Simulation summary

When monoclinic yttrium sesquioxide is calculated with evGW0@PBEsol, the calculated band gap is 5.95 eV. When Y2O3 (Ia-3) is measured, the band gap is 5.6 eV (approximate).

We ran BLYP on OY2 (space group No. 164) and found that its volume is 21.4 Å³/atom.

We ran HSE06 on BaSr3SeTe3 (space group Amm2) (-2% biaxial strain in the (010) plane) and found that its volume is 36.0 Å³/atom.

We ran MACE-MPA-0 (machine-learned potential) on Co3NiPd2Pt2 (space group No. 115) and found that its volume is 13.4 Å³/atom.

When Na2UF8 (space group I4/mmm) (+3.6% biaxial strain in the (001) plane) is calculated with DD-r²SCANH, the calculated smallest direct gap is 8.441 eV.

We ran HSE06 on Pt3V2Zn (space group No. 123) and found that its density of states within about 0.2 eV of the Fermi level is 0.318 states/eV per atom.

We ran TASK on ClGdS (space group No. 129) and found that its calculated band gap is 1.92 eV.

We ran LDA on AlAuSe4Ti (space group No. 82) and found that its calculated smallest direct gap is 1.106 eV.

When HfSiO4 (hafnium(IV) silicate) (space group No. 65) (-2.4% biaxial strain in the (010) plane) is calculated with HSE06, the calculated smallest direct gap is 3.671 eV, the hole mass (harmonic mean over directions) is 1.633 m_e and the mean in-plane stress, positive in tension is -22.65 GPa.

When SnTi3 (space group No. 221) (-1.6% biaxial strain in the (001) plane) is calculated with r²SCAN+SOC, the mean Fermi velocity is 1.902 10⁵ m/s, the energy relative to the unstrained cell is 2.942 meV/atom and the mean in-plane stress, positive in tension is -1.455 GPa.

When Br3Cs2Tl (space group No. 71) is calculated with mBEEF (remark: doubtful), the hole mass (harmonic mean over directions) is 1.664 m_e.

When L12 CoPt3 (+2% biaxial strain in the (110) plane, other dimensions held) is calculated with vdW-DF-cx, the magnetic moment is 0.71 μB/atom. Measurements on unstrained Co0.25Pt0.75 (Pm-3m) find a saturation moment per atom of 0.7 μB.

When Ba3O9W2 (space group No. 166) (at 6 GPa) is calculated with HSE06, the volume is 13.5 Å³/atom. Experiment gives Ba3O9W2 (R-3c) at ambient pressure a volume of 14.77 Å³/atom (diffraction).

When A15 AuZr3 (+3% biaxial strain in the (111) plane, other dimensions held) is calculated with r²SCAN, the density of states within about 0.2 eV of the Fermi level is 0.992 states/eV per atom and the mean in-plane stress, positive in tension is 7.027 GPa.

When CoSi2Ti2 (space group No. 12) is calculated with HSE06, the density of states within about 0.2 eV of the Fermi level is 0.475 states/eV per atom.

We ran GGA-PBEsol on MnPtRu2 (space group No. 47) and found that its volume is 13.1 Å³/atom.

When Cu2MgSe4Si (space group No. 31) (+1% uniaxial strain along [010]) is calculated with r²SCAN, the volume is 22.0 Å³/atom. As measured, unstrained Cu2MgSe4Si (Pmn21) has a volume of 21.98 Å³/atom (293 K, diffraction).

When RuB2-type osmium diboride is calculated with r²SCAN, the volume is 9.2 Å³/atom. In experiments on OsB2 (Pmmn), the volume is 9.18 Å³/atom (diffraction).

When ordered Hg0.2Zn0.8Se0.2Te0.8 (space group No. 8) (at 4.5 GPa) is calculated with HSE06, the lattice constant a is 22.02 Å, the lattice constant b is 4.221 Å, the lattice constant c is 5.952 Å, the density is 6.551 g/cm³ and the mean distance to the nearest neighbour is 2.537 Å.

When Rb2CsNbO4 (space group I-42m) (+4.5% shear strain between [001] and [100]) is calculated with GGA-PBEsol, the calculated smallest direct gap is 3.484 eV.

We ran r²SCAN on CaIr5 (space group No. 191) (on the lattice of CaCo5) and found that its density of states within about 0.2 eV of the Fermi level is 0.947 states/eV per atom.

When MoReS4 (space group No. 187) is calculated with LDA, the density of states within about 0.2 eV of the Fermi level is 0.528 states/eV per atom and the largest spin moment on one atom is 0.000 μB.

When Lu2NO (space group No. 74) is calculated with GGA-PBEsol, the calculated band gap is 0.00 eV.

When Al3Co3TaW (space group No. 25) is calculated with r²SCAN (remark: doubtful), the elastic Debye temperature is 401.4 K.

When Na2MnI6 (space group Fm-3m) is calculated with r²SCAN, the density is 4.183 g/cm³, the mean distance to the nearest neighbour is 2.978 Å, the lattice constant a is 11.11 Å and the mean distance from the Na site to its 12 nearest neighbours is 3.927 Å.

We ran PET-MAD-S 1.6 (machine-learned potential) on NbTa3C2 (space group C2/m) and found that its formation energy is -0.70 eV/atom.

When Al2PbRb2Sn (space group No. 99) (+4.5% shear strain between [110] and [001]) is calculated with HSE06 (remark: doubtful), the density of states within about 0.2 eV of the Fermi level is 0.116 states/eV per atom.

When La2NiPtGa4Al8 (space group I4/mmm) is calculated with r²SCAN+rVV10, the volume is 18.3 Å³/atom.

We ran HSE06 on As2CK2 (space group No. 12) and found that its formation energy is 0.00 eV/atom.

When Al3BAs3Sb (space group Amm2) is calculated with OFR2, the hole mass (harmonic mean over directions) is 0.234 m_e.

When CuAgGeS3 (space group Cm) is calculated with SevenNet-l3i5 (machine-learned potential), the volume is 20.8 Å³/atom.

When AlBiCd2O6 (space group No. 146) is calculated with GW (G0W0 from r²SCAN), the calculated band gap is 1.98 eV.